Computed values

Calculations on a (100)-oriented surface of AuSnBi2 (Pmmn, orthorhombic) (7.8 Å thin film) with optB88-vdW (remark: doubtful) yield a DOS near E_F (about ±0.2 eV) of 0.588 states/eV per atom.
Calculations on a (11-20)-oriented surface of BaMgAuZn (R3m, rhombohedral) (9.4 Å thin film) with r²SCAN yield a work function φ of 3.09 eV.
With HSE06, we obtain for a (001) slab of Pt4NiCu4 (roughly 7 angstroms thick, using the ordered phase's crystallographic axes, outermost copper atoms replaced by gold) a work function φ of 5.32 eV.
With r²SCAN, we obtain for a sheet of PdNb2S6 (C2/m) (1 layer) a work function φ of 5.73 eV.
With r²SCAN, we obtain for SrNi2Sb2 (P4/nmm, tetragonal) a lattice parameter a of 4.497 Å, a unit-cell parameter c of 10.21 Å, a crystallographic density D_x of 7.213 g cm⁻³, an avg. NN distance r_NN of 2.729 Å and a minimum distance between any two atoms of 2.573 Å.
Calculations on an In_{Cd} center (next to 3 S and 1 Se) in Cd6S4SeTe (R3, rhombohedral) (1/12 substitution) with r²SCAN yield a substitution energy of 0.95 eV.
With HSE06, we obtain for Cu2Nb8O21 (C2/m, monoclinic) a calculated largest gap near E_F of 2.272 eV and a calculated highest occupied to lowest unoccupied eigenvalue gap of 2.272 eV. Experiment gives Cu2Nb8O21 (C2/m) a band gap of 1.65 eV (powder, UV-vis diffuse reflectance).
Calculations on a V_{Ti}^{0} center (6-fold site) in Ti10PtSb5 (I422, tetragonal) (32-atom supercell, referenced to the pure elements) with PBEsol yield an E_f of 1.86 eV.
With HSE06, we obtain for KYIn2Cl6 (R3, rhombohedral) a calculated largest gap near E_F of 4.608 eV and a calculated highest occupied to lowest unoccupied eigenvalue gap of 4.608 eV.
With SG4, we obtain for an In_{Al} center (site 1 of 3) in Ni4AuAl3 (P4/mmm, tetragonal) (1/12 substitution) a DOS near E_F (about ±0.4 eV) of 0.489 states/eV per atom.
Calculations on a Ge_{B} center in Ba4B2N4O (Cmce, orthorhombic) (1/8 substitution) with optPBE-vdW yield a total spin magnetic moment of the cell of 1 μB and a maximum site-projected spin moment of 0.203 μB.
With HISS, we obtain for a V_{Sb}^{0} center (site 1 of 3) in In4Ga3Sb7 (R3, rhombohedral) (28 atoms per supercell) (remark: doubtful) a total spin magnetic moment of the cell of 1 μB.